When CoNiCu2 (R-3m) is calculated with MACE-MPA-0 (machine-learned potential), the single-crystal elastic constant C44 is 59.56 GPa, the ν_VRH is 0.304, the longitudinal sound velocity v_l (polycrystalline) is 5.436 km s⁻¹, the shear sound speed (polycrystalline) is 2.886 km s⁻¹ and the Debye temperature Θ_D from the average sound velocity is 427.1 K.

We ran TASK on the (110) GeSi3 surface (I-42d) (film thickness: 11.6 Å, termination: H) and found that its VBM depth below vacuum is 4.7 eV.

When a Ga substitutional on Ge (site 1 of 2) in SrLaRu2Ge2 (P4mm) (1 in every 8 substituted) is calculated with r²SCAN+SOC (remark: doubtful: it includes the strain energy of another functional's geometry), the substitutional energy is 0.4 eV.

When the (100) GdPt2Ge2 surface (P4/nmm) (4.3 Å thick film) is calculated with hybrid DFT (HSE06), the spin polarization around the Fermi energy is 6.31 % and the highest spin magnetic moment among all atomic sites is 7.061 μ_B.

When the (10-11) surface of Ti4In3 (P63/m) (7.8 Å film) is calculated with vdW-DF3-opt1 (remark: doubtful: it includes the strain energy of another functional's geometry), the surface energy γ is 1.6 J/m^2.

When a Sn substitutional on Nb in Nb4O5 (P42/nmc) (1 in every 16 substituted) is calculated with r²SCAN+rVV10 (remark: doubtful: a missing or small moment may come from starting with too little spin, or none), the DOS near E_F (about ±0.4 eV) is 0.283 states/eV per atom.

We ran DFT (r2SCAN) on the (110) FeCo2Ni surface (P4mm) (5.2 Å thick film) and found that its magnetic moment per atom is 1.8 Bohr magnetons per atom.

We ran DFT (r2SCAN) on the (001) ScZr2Bi surface (Cmcm) (4.3 Å thick film) and found that its mean nearest-neighbour (NN) spacing is 2.933 Å, its slab thickness between the outermost nuclei is 2.819 Å and its shortest interatomic distance d_min is 2.911 Å.

We ran HISS on the (010) RaCoN3 surface (C2/m) (8.9 Å thick film) and found that its electron affinity χ is 2.2 eV.

When Y8P3Te4Se (R-3m) is calculated with DFT (r2SCAN), the DOS near E_F (about ±0.4 eV) is 0.360 states/eV per atom.

When a (101) slab of La2PdGa10 (approximately 13 Å thick, indexed in the ordered unit cell, with Al on the outermost Ga sites) is calculated with hybrid DFT (HSE06), the DOS near E_F (about ±0.2 eV) is 0.249 states/eV per atom.

When CaY2AlO (P4/mmm) is calculated with SevenNet-0 (machine-learned potential), the single-crystal elastic constant C44 is 32.77 GPa, the ν_VRH is 0.305, the longitudinal sound velocity v_l (polycrystalline) is 5.757 km s⁻¹, the shear sound speed (polycrystalline) is 3.047 km s⁻¹ and the Debye temperature Θ_D from the average sound velocity is 364.5 K.

When IrNiCu4Ag (Cm) is calculated with MACE-MPA-0 (machine-learned potential), the E_f is 0.2 eV/atom.

When a neutral In-on-Zn antisite in Zn2In3 (P63/mmc) (30-atom simulation cell, Zn-rich chemical potentials) is calculated with r²SCAN+D3(BJ)-ATM+SOC (remark: doubtful: it includes the strain energy of another functional's geometry), the ΔE_f is 0.0 eV.

When Sn2Ge11Si3 (Pm) is calculated with GFN1-xTB (tight binding), the G_H is 30.42 GPa, the VRH-averaged elastic modulus E is 79.60 GPa, the ν_VRH is 0.308 and the theoretical Vickers hardness (H_v, empirical model) is 4.593 GPa.

When a neutral Ga-on-Mn antisite in CuMn4GaSe8 (I-4m2) (supercell of 28 atoms) is calculated with DFT (PBEsol), the DOS near E_F (about ±0.4 eV) is 0.606 states/eV per atom, the spin polarization around the Fermi energy is -8.17 %, the total magnetic moment per cell is 23.31 μ_B and the highest spin magnetic moment among all atomic sites is 3.389 μ_B.

We ran optB86b-vdW on an Au substitutional on Cu in Ti4CuGaN2 (P-6m2) (1 in every 4 substituted) and found that its DOS near E_F (about ±0.4 eV) is 0.564 states/eV per atom.

We ran DFT (PBEsol) on As substituting for Se in Ag2ZnGeSe4 (I-4) (1 in 16) and found that its substitutional energy is 1.3 eV.

We ran BEEF-vdW on Sc substituting for Y in Y2Co3ZnGe4 (C222) (1 in 6) and found that its DOS near E_F (about ±0.4 eV) is 0.710 states/eV per atom, its spin polarization around the Fermi energy is -15.15 %, its total magnetic moment per cell is 2.329 μ_B and its highest spin magnetic moment among all atomic sites is 0.842 μ_B.

We ran WC on the (010) GaAlAsSb surface (Pmm2) (18.8 Å thick film) and found that its electron affinity χ is 4.0 eV.

We ran rVV10 on a Nb substitutional on Se (site 2 of 2) in epsilon-InSe (1 in every 16 substituted) (remark: doubtful: the moment doesn't fit the electron count, so bands are partly filled on this k-mesh) and found that its calculated occupied-unoccupied gap is 0.000 eV.

We ran DFT (PBEsol) on Sn substituting for Mg in Ba2MgPtO6 (Fm-3m) (1 in 4) and found that its DOS near E_F (about ±0.4 eV) is 0.582 states/eV per atom.

When Sr3In2P4 (Pnnm) is calculated with B3PW91, the calculated widest band gap in the vicinity of the Fermi level is 1.751 eV and the calculated occupied-unoccupied gap is 1.751 eV.

When Ti2NbP (Cmcm) is calculated with DFT (r2SCAN), the DOS near E_F (about ±0.4 eV) is 0.665 states/eV per atom, the G_H is 91.43 GPa, the VRH-averaged elastic modulus E is 233.1 GPa, the ν_VRH is 0.275, the longitudinal sound velocity v_l (polycrystalline) is 7.089 km s⁻¹ and the shear sound speed (polycrystalline) is 3.950 km s⁻¹.

When the (10-10) Sc3ZnAl3Si2 surface (P-62m) (5.8 Å thick film) is calculated with DFT (PBEsol) (remark: doubtful), the work function Φ is 3.4 eV.

When a (100) slab of CaPt2Ga2 (approximately 8 Å thick, indexed in the ordered unit cell, with Eu on the outermost Ca sites) is calculated with hybrid DFT (HSE06), the calculated VBM–CBM gap is 0.0 eV.

When Ba4CoNi3Ga8 (Cm) is calculated with DFT (r2SCAN), the mean Ni–neighbor distance (6 nearest neighbors) is 2.475 Å and the mean Co–neighbor distance (6 nearest neighbors) is 2.455 Å.

We ran PET-OMAD-S (machine-learned potential) on the (11-20) KBiSTe surface (R3m) (6.4 Å thick film) and found that its surface energy γ is 0.5 J/m^2.

We ran DFT (r2SCAN) on a Sb substitutional on Zr (12-fold site) in Zr5Te4 (I4/m) (1 in every 15 substituted) and found that its lattice parameter a is 10.99 Å, its c is 3.773 Å, its doped-site bond distance d_avg, averaged over the 12 nearest neighbours is 3.199 Å and its per-atom volume change ΔV/V_0 is -0.483 %.

We ran DFT (PBEsol) on the (100) V8Au surface (I4/mmm) (13.3 Å thick film) (remark: doubtful: a missing or small moment may come from starting with too little spin, or none) and found that its DOS near E_F (about ±0.2 eV) is 1.256 states/eV per atom.

We ran hybrid DFT (HSE06) on an Al substitutional on Sn in tetragonal SnTiO3 (dopant: Al, 10%) and found that its calculated widest band gap in the vicinity of the Fermi level is 2.115 eV, its calculated occupied-unoccupied gap is 0.000 eV, its total magnetic moment per cell is 1 μ_B and its highest spin magnetic moment among all atomic sites is 0.164 μ_B. In experiments on undoped SnTiO3 (R-3), the band gap is 1.82 eV (powder, diffuse reflectance).

When Hg4Po3Te (Pm-3m) is calculated with DFT (PBEsol), the DOS near E_F (about ±0.4 eV) is 0.531 states/eV per atom and the alloy formation enthalpy from the Fm-3m parent compounds HgPo and HgTe is 4.640 meV/atom.